Calculations on GeSb2SeTe3 (space group Cm) with rev-vdW-DF2 yield a cell volume per atom of 30 Å^3/atom. With SevenNet-l3i5 (machine-learned potential), we obtain for MgSrC₂O₆ (space group Pmc2₁, No. 26) a cell volume per atom of 12 Å^3/atom. With rVV10, we obtain for Te₂Se (space group C2, No. 5) a cell volume per atom of 32 Å^3/atom. Calculations on ordered InSb₀.₇₅As₀.₂₅ (space group P4̄3m, No. 215) with LDA yield a cell volume per atom of 32 Å^3/atom. With PBE, we obtain for NiNa₂Cl₄ (space group Pbam, No. 55) a cell volume per atom of 22 Å^3/atom. Calculations on Ni₉Fe₂Mn (space group P3̄m1, No. 164) with PBEsol yield a cell volume per atom of 11 Å^3/atom. With SevenNet-l3i5 (machine-learned potential), we obtain for MoWN (space group I4₁md, No. 109) a cell volume per atom of 12 Å^3/atom. In experiments on KF (Fm-3m), the volume is 19.11 Å³/atom (diffraction). Calculations on KF (potassium fluoride) (space group Fm3̄m, No. 225) with PBE yield a cell volume per atom of 20 Å^3/atom.